DFT results

[hybrid DFT (HSE06)] Al4SiC4 (P63mc): theoretical E_g^dir = 2.66 eV [measured: smallest direct gap = 3.2 eV (hexagonal wurtzite-type Al4SiC4, phase modulated spectroscopic ellipsometry)]
[DFT (r2SCAN)] Zr4GaC2(131) surface (Cmcm, orthorhombic): surface energy per unit area = 2.0 J/m²